Within r²SCAN, AlHfNiZn [P63mc] is found to have a phonon-induced electrical resistivity parallel to the basal plane at 300 K of 54.11 uOhm cm, a 300 K lattice-scattering resistivity along c of 62.58 uOhm cm, a λe-ph of 0.517 and an electron MFP at 300 K of 4.196 nm.
As measured, CoO2Pd (delafossite, R-3m) at ambient pressure has a resistivity of 2100 μΩ cm (along c, 298 K). As measured, CoO2Pd (R-3m) at ambient pressure has a resistivity of 3.65 μΩ cm (in the basal plane, 300 K, four top contacts). Within GGA-PBEsol, CoO2Pd delafossite (at 7.5 GPa) is found to have a phonon-induced electrical resistivity parallel to the basal plane at 300 K of 2.397 uOhm cm, a 300 K lattice-scattering resistivity along c of 561.5 uOhm cm, a λe-ph of 0.048 and an electron MFP at 300 K of 58.97 nm.
ordered NiGa0.5Al0.5 [P4/mmm] was studied in GGA-PBEsol, where its phonon-induced electrical resistivity parallel to the basal plane at 300 K equals 7.299 uOhm cm, its 300 K lattice-scattering resistivity along c equals 8.520 uOhm cm, its λe-ph equals 0.352 and its electron MFP at 300 K equals 13.24 nm.
Within GGA-PBEsol, Mg3La [P63/mmc] is found to have a phonon-induced electrical resistivity parallel to the basal plane at 300 K of 133.7 uOhm cm, a 300 K lattice-scattering resistivity along c of 90.50 uOhm cm, a λe-ph of 0.519 and an electron MFP at 300 K of 2.346 nm.
PdScSi [P-6m2] was studied in r²SCAN (remark: doubtful), where its phonon-induced electrical resistivity parallel to the basal plane at 300 K equals 33.08 uOhm cm, its 300 K lattice-scattering resistivity along c equals 41.26 uOhm cm, its λe-ph equals 0.792 and its electron MFP at 300 K equals 7.895 nm.
HfSc2Zn [P4/mmm] (on the lattice of MgSc2Hf) was studied in GGA-PBEsol, where its phonon-induced electrical resistivity parallel to the basal plane at 300 K equals 65.11 uOhm cm, its 300 K lattice-scattering resistivity along c equals 118.3 uOhm cm, its λe-ph equals 0.628 and its electron MFP at 300 K equals 2.351 nm.
ordered Zr0.5Ti0.5PdCuAl [P-4m2] was studied in r²SCAN, where its phonon-induced electrical resistivity parallel to the basal plane at 300 K equals 44.23 uOhm cm, its 300 K lattice-scattering resistivity along c equals 49.03 uOhm cm, its λe-ph equals 0.431 and its electron MFP at 300 K equals 4.316 nm.
Within GGA-PBEsol, Ir3O8W [R-3] (remark: doubtful) is found to have a phonon-induced electrical resistivity parallel to the basal plane at 300 K of 29.07 uOhm cm, a 300 K lattice-scattering resistivity along c of 93.21 uOhm cm, a λe-ph of 0.170 and an electron MFP at 300 K of 7.888 nm.
In experiments on LaNi2P2 (I4/mmm) at ambient pressure, the resistivity is 152 μΩ cm (polycrystal, 300 K, four-probe ac). LaNi2P2 [I4/mmm] (at 5 GPa) was studied in GGA-PBEsol, where its phonon-induced electrical resistivity parallel to the basal plane at 300 K equals 24.43 uOhm cm, its 300 K lattice-scattering resistivity along c equals 14.64 uOhm cm, its λe-ph equals 0.304 and its electron MFP at 300 K equals 8.779 nm.
Within GGA-PBEsol, ordered ZrCuGe0.5Si0.5Sb [P-4m2] (on the lattice of Zr2Cu2GeSiAs2) is found to have a phonon-induced electrical resistivity parallel to the basal plane at 300 K of 16.88 uOhm cm, a 300 K lattice-scattering resistivity along c of 46.87 uOhm cm, a λe-ph of 0.201 and an electron MFP at 300 K of 14.71 nm.
InRu3V2 [P4/mmm] was studied in GGA-PBEsol, where its phonon-induced electrical resistivity parallel to the basal plane at 300 K equals 53.67 uOhm cm, its 300 K lattice-scattering resistivity along c equals 517.2 uOhm cm, its λe-ph equals 1.079 and its electron MFP at 300 K equals 2.579 nm.
MoW5 [P4/mmm] was studied in r²SCAN, where its phonon-induced electrical resistivity parallel to the basal plane at 300 K equals 5.472 uOhm cm, its 300 K lattice-scattering resistivity along c equals 5.507 uOhm cm, its λe-ph equals 0.278 and its electron MFP at 300 K equals 17.07 nm.
V3Zn [P4/mmm] (on the lattice of V3Al) was studied in GGA-PBEsol, where its phonon-induced electrical resistivity parallel to the basal plane at 300 K equals 35.03 uOhm cm, its 300 K lattice-scattering resistivity along c equals 51.46 uOhm cm, its λe-ph equals 0.680 and its electron MFP at 300 K equals 2.428 nm.
NbRu2V3 [P4/mmm] was studied in r²SCAN, where its phonon-induced electrical resistivity parallel to the basal plane at 300 K equals 43.47 uOhm cm, its 300 K lattice-scattering resistivity along c equals 55.97 uOhm cm, its λe-ph equals 0.879 and its electron MFP at 300 K equals 3.240 nm.
Ag4GaPt2Si [P-6m2] (on the lattice of Mg4Pt2GaSi) was studied in r²SCAN, where its phonon-induced electrical resistivity parallel to the basal plane at 300 K equals 23.27 uOhm cm, its 300 K lattice-scattering resistivity along c equals 66.45 uOhm cm, its λe-ph equals 1.050 and its electron MFP at 300 K equals 3.840 nm.
Cu4Sc3Si2 [P-62m] was studied in r²SCAN, where its phonon-induced electrical resistivity parallel to the basal plane at 300 K equals 26.58 uOhm cm, its 300 K lattice-scattering resistivity along c equals 14.35 uOhm cm, its λe-ph equals 0.283 and its electron MFP at 300 K equals 7.338 nm.